crystal  symmetry  theory  remark  total (electronic + ionic) dielectric constant  observed
AgGaGeSe4  I-4  DFT (PBEsol)  doubtful  12.4  -
strontium yttrium oxide SrY2O4  Fd-3m, #227  GAM  -  15.9  SrY2O4 (Pnma): static permittivity 15.4 (polycrystal, microwave measurement at 11 GHz)
SrHN  Pnma  r²SCAN+D3(BJ)  -  32.0  -
Li2CdTiO4  I-4  DFT (PBEsol)  -  8.4  -